Computed values

formula; space group; case; functional; result; observed
rhombohedral lithium metaniobate; R-3c, No. 167; at p = 16 GPa; PBEsol; "unit-cell edge length a 5.046 angstrom; cell parameter along the c axis 13.22 angstrom; theoretical density 5.054 g cm⁻³; mean NN distance 1.870 angstrom"; "LiNbO3 (R-3c) at ambient pressure: a = 5.138, c = 13.499 Å (diffraction); LiNbO3 (trigonal 3m, R3c) at ambient pressure: density 4.64 g/cm³ (single crystal)"
trigonal InGa4BN6; P3m1, No. 156; -; HSE06@PBE; calculated energy gap 2.01 eV; -
rock-salt tantalum(IV) carbide; Fm-3m, No. 225; -; PET-MAD-S 1.6 (machine-learned potential); cell volume per atom 11.1 Å³/atom; volume 11.04 Å³/atom (diffraction)
wurtzite GaP; P63mc; -; MACE-MPA-0 (machine-learned potential); single-crystal elastic constant C44 35.95 GPa; -